DFT results

Compound, Space group, Case, observed, Functional, Volume [Å³ per atom]
PbSnTe₂, "R3m, No. 160", -, -, optB88-vdW, 35
Ti₄AgAl₃, "I4/mmm, No. 139", -, -, HISS, 16
C₂GeSi₉, "P3m1, No. 156", -, -, DFT (PBEsol), 17
GaAl₂P₃, "I-4m2, No. 119", (001)-plane biaxial strain: +1%, -, GFN1-xTB (tight binding), 22
GaAlB2Sb4, Pmm2, -, -, optPBE-vdW, 24
La₂Pd₂PBiO₂, "P4mm, No. 99", at a pressure of 5 GPa, -, HSE12s, 19
La₂AuSi, "Pmmm, No. 47", -, -, hybrid DFT (HSE06), 26
GeSi₃, "Cc, No. 9", "ε_[100] = -1.5%, uniaxial", -, GFN1-xTB (tight binding), 21
Co₂NiAl, "P4/mmm, No. 123", "ε_[110] = -2%, uniaxial", -, DFT (PBEsol), 11
ScIn₂Ga₂N₅, "Imm2, No. 44", -, -, DFT (r2SCAN), 14
hexagonal MnCoGe, P63/mmc, -3% uniaxial strain along [11-20], -, DFT (PBEsol), 12
Ga3Al4As7, R3m, -, -, r2SCAN+D3(BJ), 23
La2Ge2Se, R-3m, -, -, DFT (LDA), 25
Al₂Te₅, "Cmc2₁, No. 36", (001)-plane biaxial strain: -1%, -, PET-OMAD-S+D3(BJ) (machine-learned potential), 28
MoSi2-type Ti₂Pd, "I4/mmm, No. 139", -, volume 16.00 Å³/atom (diffraction), DFT (PBEsol), 16
dititanium nitride, "Pmmn, No. 59", -, Ti2N (I41/amd): volume 12.58 Å³/atom (diffraction), r2SCAN+SOC, 12
Ga₂In₃As₃Sb₂, "Imm2, No. 44", -, -, hybrid DFT (HSE06), 29
cobalt monosilicide, "Pnma, No. 62", -, -, DFT (r2SCAN), 11
Ru₃WO₈, "Immm, No. 71", -, -, DFT (r2SCAN), 11
Bi₄SeS₃Te₂, "Pm, No. 6", -, -, rVV10, 30
BaAuZn₂, "R-3m, No. 166", -, -, DFT (PBEsol), 24
BaMgCu₂P₂, "P-3m1, No. 164", -, -, DFT (r2SCAN), 19
MgRhPdZn, "F-43m, No. 216", -, -, DFT (LDA), 14
Sr2SiO4, Fddd, -, -, r2SCAN+D3(BJ)-ATM, 15
Nb₃Pd, "Cmmm, No. 65", -, -, HSE12, 17
Ti₂TaNbGe₂, "P-4m2, No. 115", -, -, DFT (r2SCAN), 17
ZnPt₂In, "Pmm2, No. 25", -, -, DFT (PBEsol), 16
Cs₄TlCl₅, "I4, No. 79", "ε_[100] = -1.2%, uniaxial", -, r2SCAN+SOC, 41
HgSbAs, "P3m1, No. 156", -, -, hybrid DFT (HSE06), 27
Na₄Be₄AsP₃, "Imm2, No. 44", -, -, PET-MAD-S 1.6+D3(BJ) (machine-learned potential), 17
RbCsAu₄P₂, "I-4m2, No. 119", -, -, DFT (r2SCAN), 33
MgLaGa₂, "P4/mmm, No. 123", -, -, optB88-vdW, 24